Computed values

tetragonal ordered Hf0.25Ti0.75O2 (P-4m2), neutral point defect V_O (site 3 of 4), 48-site supercell / DFT-r2SCAN (remark: doubtful: the moment doesn't fit the electron count, so bands are partly filled on this k-mesh) / net spin moment of the cell 1.325 μB / largest spin moment on one atom 0.141 μB
orthorhombic TaNb2CN2 (Immm) / PET-OMat-S (machine-learned potential) / lowest optical phonon at the zone centre (negative if imaginary) 100.9 cm⁻¹
In2GaAlSb4 (P3m1), (11-20) surface, 6.7 Å film / DFT (LDA) (remark: doubtful: it includes the strain energy of another functional's geometry) / surface energy 0.55 J/m²
monoclinic Ag3Cr3Se2STe3 (Cm) / PET-OMat-S (machine-learned potential) / volume 23.1 Å³ per atom
γ-InSe (R3m), neutral Se vacancy (site 2 of 2), 28-atom cell / r2SCAN+D3(BJ) / calculated widest gap near the Fermi level 0.852 eV / calculated gap between filled and empty levels 0.852 eV [experiment: undoped InSe (rhombohedral, R3m): band gap = 1.32 eV (indirect)]
trigonal ordered InP0.25As0.25Sb0.5 (P3m1), neutral point defect Sb_P, biaxially strained by -0.75% in the (0001) plane (ordered-cell indices), supercell of 32 atoms / DFT-PBEsol / calculated gap between filled and empty levels 0.000 eV
(010)-oriented monoclinic ordered Hf0.5Zr0.5O2 surface (P2_1/m), 5.4-Å-thick slab / DFT-PBEsol / surface energy 1.71 J/m²
trigonal ordered W0.5Mo0.5Se1.5Te0.5 (P3m1), neutral point defect V_Mo (next to 3 Se and 3 Te), 36-site supercell / DFT (LDA) (remark: doubtful) / net spin moment of the cell 0.124 μB / largest spin moment on one atom 0.020 μB
alpha-GeSe (Pnma), 2D sheet, thickness of 4 layers / rev-vdW-DF2 / electron affinity 3.92 eV [experiment: GeSe (Pnma): electron affinity = 4.27 eV (ionisation energy less the band gap)]
tetragonal ordered InP0.5As0.5 (P-4m2), neutral point defect In_i, 32 atoms per supercell, pure elements as reference / PBE+D3 (remark: doubtful: it includes the strain energy of another functional's geometry) / formation energy 2.80 eV
(001)-oriented C54-TiSi2 surface, 17.0-Å-thick slab / DFT-r2SCAN / work function 3.62 eV [experiment: TiSi2 (Fddd): work function = 4.53 eV (photoemission in ultrahigh vacuum)]
kyanite (Al2SiO5) (P-1), neutral point defect V_Al (site 4 of 4), 32-site supercell / DFT-r2SCAN / mean outward shift of the defect site's first shell of neighbours 0.137 Å / largest shift of a host atom 0.201 Å
trigonal MgCdZnO3 (P3m1), neutral point defect Li_i, 36 atoms per supercell, pure elements as reference / MACE-MPA-0+D3(BJ) (machine-learned potential) / formation energy -1.32 eV
(001)-oriented tetragonal CuAuSn surface (I4/mmm), 19.4-Å-thick slab / DFT-PBE / surface energy 0.65 J/m²
L12 Pd3Fe (Pm-3m) / DFT-r2SCAN / density of states within about 0.4 eV of the Fermi level 0.706 states/eV per atom / spin polarisation near the Fermi level -41.92 % / largest spin moment on one atom 3.534 μB [experiment: ordered moment = 3 μB (for Fe, neutron diffraction)]
(001)-oriented orthorhombic Mo2C surface (Pbcn), 10.4-Å-thick slab / DFT-PBE / mean distance to the nearest neighbour 2.083 Å / distance between the film's outermost nuclei 9.009 Å / shortest distance between two atoms 2.045 Å
tetragonal ordered Sn0.5Ge0.5O2 (P-42_1m) / DFT-PBE / calculated smallest direct gap 0.734 eV
Zr2CSi (Pmc21) / PET-OMat-S (machine-learned potential) / volume 14.8 Å³ per atom
theta-Al2O3 / PET-OMAD-S+D3(BJ) (machine-learned potential) / volume 9.3 Å³ per atom [experiment: volume = 9.37 Å³/atom (diffraction)]
(11-20)-oriented w-InN surface, 7.2-Å-thick slab / DFT-PBE / ionization potential 5.33 eV
(001)-oriented orthorhombic ZrO2 surface (Pnma), 19.4-Å-thick slab / HSEsol / calculated band gap 5.36 eV [experiment: bulk ZrO2 (phase not stated): band gap = 5.8 eV]
(110)-oriented orthorhombic ordered Ge0.5Si0.5O2 surface (C222_1), 10.0-Å-thick slab / DFT-PBEsol / surface energy 1.03 J/m²
ordered Sc0.5In0.5N, (010) surface slab, about 9 Å thick, with yttrium in place of the outermost scandium / DFT-PBE / ionization potential 3.43 eV
orthorhombic BN (Fmm2), 2D sheet, layer number N = 1 / DFT (LDA) (remark: doubtful: it includes the strain energy of another functional's geometry) / formation energy -1.48 eV per atom